Simulation summary

* cubic SnNb3: r2SCAN+rVV10 calculated bandgap 0.00 eV [measured: band gap 0 eV (A15, a metal, no gap)]
* rutile-type ZrO2: HSE06@PBE calculated bandgap 5.59 eV [measured: ZrO2 (phase not stated): band gap 5.8 eV (indirect)]
* trigonal GaLiSSe [P3m1]: GW (G0W0@PBE) calculated bandgap 1.67 eV
* low quartz (SiO2), (0001) slab, 5.5-Å-thick slab: HSE06 calculated bandgap 5.24 eV [measured: bulk SiO2 (P3121): band gap 8.6 eV (XPS valence edge plus core-level electron energy loss onset)]
* Y2Re2AlSb [Amm2], (010) surface, 4.2 Å film: r2SCAN calculated bandgap 0.00 eV
* tetragonal SnSi2 (110) [I4/mmm], 11.8-Å-thick slab: PBEsol calculated bandgap 0.00 eV
* orthorhombic GaTiSb (100) [Fdd2], 6.6-Å-thick slab: LDA calculated bandgap 0.00 eV
* tetragonal Al2CuRu (110) [P4/mmm], 6.4-Å-thick slab: PBEsol calculated bandgap 0.00 eV
* Hg2Na, (10-10)-cut slab, ~14 Å thick: PBE calculated bandgap 0.00 eV
* Al4Ti, (001)-cut slab, ~10 Å slab cut parallel to the {310} planes of the cubic parent structure: SCAN calculated bandgap 0.00 eV
* Na7LiB4O10 [P1]: PBE0@PBE calculated bandgap 6.15 eV
* InGaSe2 [P3m1], sheet, 1 layer: r2SCAN calculated bandgap 2.06 eV
* monoclinic Bi4Sb4S6Te5Se [Pm]: HSE06@PBE calculated bandgap 0.93 eV
* tetragonal TiYGe (100) [P4/nmm], 4.0-Å-thick slab: PBEsol calculated bandgap 0.00 eV
* rhombohedral Al2PSb (11-20) [R3m], 10.3-Å-thick slab: HSE06 calculated bandgap 0.92 eV
* LaYAl2O6 [R32]: GW (G0W0@PBE) calculated bandgap 6.92 eV
* InScBiSbTe6, freestanding sheet: HSE06 calculated bandgap 0.59 eV
* Na3Bi [Fm-3m], (110) surface, 8.1 Å film: MS2 calculated bandgap 0.00 eV [measured: Na3Bi (bilayer (two triple layers), (001) oriented, P63/mmc): band gap 0.41 eV (few layers, film, 2 layers, 5 K, scanning tunnelling spectroscopy)]
* SnSi3 [Cmcm], (001) surface, 6.0 Å film, hydrogen-capped: HSE06@PBE calculated bandgap 2.07 eV
* tetragonal VSb2 [I4/mcm]: LDA calculated bandgap 0.00 eV
* beta-AlLi5O4 (010), 9.6-Å-thick slab: WC calculated bandgap 3.27 eV
* anatase TiO2: HSE06 calculated bandgap 3.64 eV [measured: band gap 3.23 eV (anatase)]
* 3R-MoS2, freestanding sheet, layer count 3: PBE+D2 calculated bandgap 0.98 eV
* tetragonal Ba2F2BrI [P4mm]: HSEsol calculated bandgap 5.24 eV
* RbC2N3, (100) film, about 9 Å thick: PBE0@PBE calculated bandgap 6.40 eV
* rhombohedral CsBrF6 (11-20) [R-3], 4.0-Å-thick slab: r2SCAN+D3(BJ) calculated bandgap 3.93 eV
* tetragonal ZrGeTe (100) [P4/nmm], 9.6-Å-thick slab: HSE06+D3(BJ) calculated bandgap 0.00 eV [measured: bulk ZrGeTe (tetragonal ZrSiS-type (PbFCl-type), P4/nmm): band gap 0 eV (metallic, no gap)]
* monoclinic Cu3Ni2 (001) [C2/m], 5.3-Å-thick slab: PW91 calculated bandgap 0.00 eV
* alpha-GeSe [Pnma], sheet, 1 layer: rev-vdW-DF2 calculated bandgap 1.15 eV [measured: GeSe (Pnma): band gap 1.26 eV (nanostructure, 4 layers, diffuse reflectance)]
* orthorhombic Li4C2PN3 (110) [Amm2], 8.0-Å-thick slab: HSE06@PBE calculated bandgap 3.96 eV
* trigonal GeTiO4 [P321]: PBEsol calculated bandgap 3.74 eV
* hexagonal GaSe (10-10) [P63/mmc], 13.3-Å-thick slab: r2SCAN calculated bandgap 0.00 eV [measured: bulk GaSe (phase not stated): band gap 2.13 eV]